Computed values

[r2SCAN+U+rVV10] Ca4MgFe8O17 (P1): calculated minimum direct energy gap = 1.90 eV
[HSE06] Lu2ZrO5 (Cmcm, No. 63), neutral O-site vacancy: net magnetic moment of the vacancy supercell relative to the pristine supercell = 0.00 Bohr magnetons
[r2SCAN+rVV10] EuGe2-type CaSi2: bulk modulus B_0 = 66 GPa
[HSE06] CuAu-I ordered InGaAs2 (P-4m2, No. 115): calculated minimum direct energy gap = 0.71 eV [experiment: Ga0.5In0.5As (alloy, F-43m): band gap 0.72 eV (polycrystal, 300 K, direct, n = 5e16 to 2.5e18 cm-3, photoconductivity)]
[r2SCAN+rVV10] CsTaSBr4 (C2, No. 5), (100) surface: E_vac − E_CBM (semilocal DFT) = 4.64 eV, ionisation energy I at the semilocal level = 6.96 eV
[r2SCAN] Cu8H (Fm-3m, No. 225), no spin: ΔE_f = 0.05 eV/atom
[HSE06] In2Ge2O7 (Fd-3m, No. 227): volume = 10.4 Å³/atom [experiment: In2Ge2O7 (C2/m): volume 12.73 Å³/atom (300 K, diffraction)]
[r2SCAN+rVV10] CaMoO4 (I41/amd, No. 141): volume = 14.7 Å³/atom [experiment: CaMoO4 (I41/a): volume 12.98 Å³/atom (diffraction)]
[r2SCAN] HfTi2N (Cmmm, No. 65), (041) surface: surface energy γ = 2.36 J/m²
[r2SCANh] Ga16Ge7SiS8 (I-4): calculated VBM–CBM gap = 1.79 eV
[r2SCAN+rVV10] K2ReF8 (Pnma, No. 62): volume = 13.7 Å³/atom [experiment: volume 14.98 Å³/atom (diffraction)]
[r2SCANh] Al32Ge15SiS16 (P-4): net magnetization = 0.00 μB per atom
[r2SCAN+rVV10] Cu2TiSe3 (C2/m, No. 12): density = 5.97 g/cc, energy relative to competing phases = -11 meV per atom, cohesive energy per atom = 4.31 eV/atom
[r2SCAN] TiNb3O6 (R-3): density = 5.37 g/cc, energy relative to competing phases = -53 meV per atom, cohesive energy per atom = 6.89 eV/atom
[r2SCAN] CdZn7In8Al8O32 (Fmm2, No. 42), (110) surface: surface energy γ = 1.25 J/m²
[PET-OMat scaled to r2SCAN, in a cluster expansion on structures that the potential relaxed and DFT didn't] TbAuCd (P-62m), pair: Au Cd (remark: or higher): temperature at which the structure becomes fully disordered in a machine-learning potential's cluster expansion, rescaled to DFT = 4000 K
[the study of doping limits (r2SCAN, against HSE06's band edges)] delafossite CuInO2 (R-3m, No. 166): n-type doping limit (E_CBM − E_F) = -0.23 eV, p-type Fermi level limit above E_v = -0.41 eV
[r2SCAN, against HSE06's band edges] Sn3GeO8 (Immm, No. 71), interstitial Se atom: deepest defect level measured from the nearest band edge = 1.13 eV
[r2SCAN+rVV10] Ca13Rh2 (P-1, No. 2): density = 2.15 g/cc, energy relative to competing phases = 12 meV per atom, cohesive energy per atom = 2.85 eV/atom, DOS at E_F = 0.87 per eV per atom
[r2SCAN] TiCu2P (I41/amd, No. 141): net magnetization = 0.00 μB per atom
[r2SCAN+rVV10] KAlO2 (I-42d): shear modulus of elasticity = 36 GPa, tensile modulus = 93 GPa
[r2SCAN+rVV10] Lu3GeSe2 (Immm, No. 71): ΔE_f = -1.68 eV/atom
[r2SCAN+rVV10, against HSE06's band edges] TiS2 (R-3m, No. 166), interstitial F atom: donor level below the CBM = 0.24 eV, acceptor CTL w.r.t. VBM = 0.41 eV, deepest defect level measured from the nearest band edge = 0.24 eV
[HSE06] MgZn4Se5 (I-4): calculated VBM–CBM gap = 2.65 eV